First-principles data

PBEsol predicts that Ti2Si5C7 [#160] has a minimum optical phonon frequency ω_min at the Γ point (imaginary modes negative) of 48.85 cm-1.
PET-OMat-S+D3(BJ) (machine-learned potential) gives MgCdZn4O6 [#25] a minimum optical phonon frequency ω_min at the Γ point (imaginary modes negative) of 50.70 cm-1, a directionally averaged lattice thermal conductivity κ_L at 300 K of 13.55 W/(m·K) and a directionally averaged lattice thermal conductivity at 300 K without isotope scattering of 14.49 W/(m·K).
WC gives BaMgCu [#129] (remark: doubtful: it relaxed to a cell whose proportions differ from the given one's by over 8%) a minimum optical phonon frequency ω_min at the Γ point (imaginary modes negative) of 60.27 cm-1.
PET-OMat-S (machine-learned potential) predicts that BeCu2SiTe4 [I-4] has a minimum optical phonon frequency ω_min at the Γ point (imaginary modes negative) of 56.68 cm-1, a directionally averaged lattice thermal conductivity κ_L at 300 K of 8.700 W/(m·K), a κ_lat ⊥ c at 300 K of 8.601 W/(m·K), a c-axis κ_lat at 300 K of 8.899 W/(m·K) and a directionally averaged lattice thermal conductivity at 300 K without isotope scattering of 8.941 W/(m·K).
HSE06 predicts that PdCuIn2 [#225] has a minimum optical phonon frequency ω_min at the Γ point (imaginary modes negative) of 87.35 cm-1.
PET-MAD-S 1.6 (machine-learned potential) predicts that Ir4PdAuZn6 [#139] (+2% uniaxial deformation along [001], cell otherwise fixed) has a minimum optical phonon frequency ω_min at the Γ point (imaginary modes negative) of 50.97 cm-1.
r²SCAN+D3(BJ)-ATM predicts that magnesium molybdate [#15] has a minimum optical phonon frequency ω_min at the Γ point (imaginary modes negative) of -145.4 cm-1, an average high-frequency dielectric constant of 4.252 and a directionally averaged long-wavelength refractive index of 2.062. Experiment gives MgMoO4 (C2/m) a refractive index of 1.84 (powder, at 589 nm, greatest principal value, grain immersion in white light).
HISS predicts that AlB2-type yttrium disilicide has a minimum optical phonon frequency ω_min at the Γ point (imaginary modes negative) of 101.5 cm-1.
r²SCAN predicts that molybdenum mononitride [#194] (biaxially strained by +2.4% in the (10-10) plane, cell otherwise fixed) has a minimum optical phonon frequency ω_min at the Γ point (imaginary modes negative) of 94.52 cm-1.
PBEsol gives SrAg2Al2 [#139] a minimum optical phonon frequency ω_min at the Γ point (imaginary modes negative) of 41.24 cm-1, a ρ_ab (phonon-limited, 300 K) of 25.80 μΩ cm, a c-axis electron-phonon resistivity at 300 K of 21.54 μΩ cm, an electron-phonon coupling parameter of 0.638 and an electron mean free path at 300 K of 5.242 nm.
r²SCAN+rVV10 gives Ge3S2Se3Te [#156] a minimum optical phonon frequency ω_min at the Γ point (imaginary modes negative) of -31.78 cm-1.
r²SCAN+D3(BJ) predicts that N2S3O2 [#15] has a minimum optical phonon frequency ω_min at the Γ point (imaginary modes negative) of 35.45 cm-1.
r²SCAN+D3(BJ) gives TiSnPtS6 [#146] (-2.4% (0001) biaxial strain) a minimum optical phonon frequency ω_min at the Γ point (imaginary modes negative) of -82.35 cm-1.
optB88-vdW gives scandium polonide [#194] a minimum optical phonon frequency ω_min at the Γ point (imaginary modes negative) of 86.76 cm-1.
N12 predicts that RbHgInF6 [P312] has a minimum optical phonon frequency ω_min at the Γ point (imaginary modes negative) of 51.60 cm-1.
vdW-DF3-opt2 gives Ca2CdS3 [#71] a minimum optical phonon frequency ω_min at the Γ point (imaginary modes negative) of -104.9 cm-1.
r²SCAN+D3(BJ) gives elemental sulfur [#154] (+1.5% uniaxial deformation along [0001], cell otherwise fixed) a minimum optical phonon frequency ω_min at the Γ point (imaginary modes negative) of 21.86 cm-1.
PBEsol predicts that Rb2Cs2OBr2 [#139] has a minimum optical phonon frequency ω_min at the Γ point (imaginary modes negative) of -26.88 cm-1.
PET-OMat-S (machine-learned potential) predicts that WFe2Ni [#123] (under an applied pressure of 5 GPa) has a minimum optical phonon frequency ω_min at the Γ point (imaginary modes negative) of 154.7 cm-1.
PBEsol gives TaMo2 [Cmcm] a minimum optical phonon frequency ω_min at the Γ point (imaginary modes negative) of 119.1 cm-1.
PET-OMat-S+D3(BJ) (machine-learned potential) predicts that ordered Si0.75Ge0.25TeI [#1] (-2.25% (010) biaxial strain) has a minimum optical phonon frequency ω_min at the Γ point (imaginary modes negative) of 34.04 cm-1.
r²SCAN gives B5P3Sb2 [R3m] (+2% biaxial strain in the (0001) plane) a minimum optical phonon frequency ω_min at the Γ point (imaginary modes negative) of 83.93 cm-1.
PBEsol gives Cu2SnSb [#166] a minimum optical phonon frequency ω_min at the Γ point (imaginary modes negative) of 90.70 cm-1.
HSE06 gives Y2ZnAl3 [#194] a minimum optical phonon frequency ω_min at the Γ point (imaginary modes negative) of 98.83 cm-1.